Calculated properties

trirutile Cr2TeO6, +1.5% biaxial strain in (001), no Poisson relaxation; LDA+U (remark: not the ground state); net magnetic moment 0.67 μB per atom
chromium germanium telluride (R-3, No. 148), constrained to the CrSiTe3 lattice; rev-vdW-DF2; mean distance to the nearest neighbour 2.599 Å; mean distance from the Ge site to its 4 nearest neighbours 2.562 Å
TiSn2Se6, sheet, +3% uniaxial strain along a shortest lattice vector; PBEsol; electron affinity 5.77 eV
TiRuO3 (R3c); GLLB-SC; calculated smallest direct gap 1.240 eV
germanium-I; LDA; volume 21.9 Å³ per atom [lab value: volume = 22.64 Å³/atom (298 K, diffraction)]
MnFe3 (Pm-3m, No. 221), biaxial ε∥ = +1%, (001) plane; MEAM (force field) (remark: without LO-TO splitting); highest zone-center phonon frequency 218 cm⁻¹
TiSi2O6 (C2); SCAN (remark: doubtful: it includes the strain energy of another functional's geometry); formation energy -3.13 eV per atom
Sc3InAl2N6 (Cm, No. 8), biaxial ε∥ = +1.5%, (001) plane; SevenNet-l3i5 (machine-learned potential); energy relative to the unstrained cell 6.165 meV/atom; mean in-plane stress, positive in tension 5.983 GPa
Heusler MnFe2Si, under uniaxial strain of +2% in the [111] direction, other dimensions fixed; LDA; density of states within about 0.2 eV of the Fermi level 0.982 states/eV per atom; mean Fermi velocity 1.372 10⁵ m/s; spin polarisation near the Fermi level 97.40 %; largest spin moment on one atom 2.786 μB
ordered In0.5Al0.5P0.5As0.5 (Pmm2, No. 25), under uniaxial strain of -0.5% in the [001] direction; PET-OMAD-S (machine-learned potential); energy relative to the unstrained cell 0.114 meV/atom; uniaxial stress, positive in tension -0.292 GPa
ZrMo3Si4 (Pmm2, No. 25); PET-OMat-S (machine-learned potential) (remark: doubtful: it relaxed to a cell whose proportions differ from the given one's by over 8%); bulk modulus 167 GPa
LaPb2NbO6 (Amm2, No. 38), biaxial ε∥ = -1.5%, (001) plane; HSE06@PBE; calculated smallest direct gap 4.237 eV